Simulation summary

Compound; Space group; Case; expt.; Theory; Remark; Result
monoclinic K2NaSbS3; Cc; -; -; r²SCAN; -; "crystallographic density D_x 2.70 g/cm^3; formation energy with respect to competing phases 25 meV per atom; cohesive energy (E_coh) 3.13 eV atom⁻¹"
HfPtSi; Pnma; -; -; r²SCAN; -; spin polarization of the current (negative for minority spin) 0.0 %
orthorhombic La3Au4Ge4; Immm; -; -; r²SCAN; -; "crystallographic density D_x 9.96 g/cm^3; formation energy with respect to competing phases -4 meV per atom; cohesive energy (E_coh) 4.56 eV atom⁻¹; N(E_F) 0.34 per eV per atom"
hexagonal KLiPt3; P-6m2; -; -; PBE; -; "crystallographic density D_x 9.85 g/cm^3; formation energy with respect to competing phases 236 meV per atom; cohesive energy (E_coh) 3.94 eV atom⁻¹; N(E_F) 0.89 per eV per atom"
alpha-BaCu2Se2; -; -; volume 21.75 Å³/atom (diffraction); r2SCAN+rVV10; -; cell volume per atom 21.3 A^3/atom
cubic YRh6SnB2; Fm-3m; -; -; r²SCAN; -; magnetic moment 0.00 Bohr magnetons per atom
hexagonal NaNbS2; P63/mmc; -; -; HSE06; -; magnetic moment 0.00 Bohr magnetons per atom
hexagonal Mn3Cu3Ga2; P-6m2; -; -; r²SCAN; -; cell volume per atom 13.4 A^3/atom
hexagonal SrNi5; P6/mmm; double counting: fixed, kelvin: 600; -; PBEsol+DMFT at 600 K with a fixed double counting, paramagnetic; -; "paramagnetic DMFT band gap 0.0 eV; DFT+DMFT mass enhancement factor 2.0; γ_DMFT per f.u. 46.8 mJ/(mol K²); maximum persistent local magnetic moment along one axis in the paramagnetic state (DMFT) 0.3 μB; largest equal-time local moment ⟨m_z²⟩^(1/2) from dynamical mean-field theory (DMFT) 1.01 μB"
tetragonal Ti2Pd2Sn; P4/mbm; -; -; r²SCAN; the magnetic order is undecided; "largest site-resolved magnetic moment 0.09 μB; μ_0M 0.03 T; magnitude of the spin polarisation of the Fermi-level density of states 3 %; ferromagnetic stabilization energy relative to the lowest competing magnetic order 1 meV per magnetic atom"
orthorhombic RbGaH2; Cmcm; -; -; HSE06; -; computed minimum direct band gap 1.65 eV
monoclinic KLiCoS2; P21/c; -; -; r²SCAN; -; "crystallographic density D_x 2.78 g/cm^3; formation energy with respect to competing phases -34 meV per atom; cohesive energy (E_coh) 3.74 eV atom⁻¹"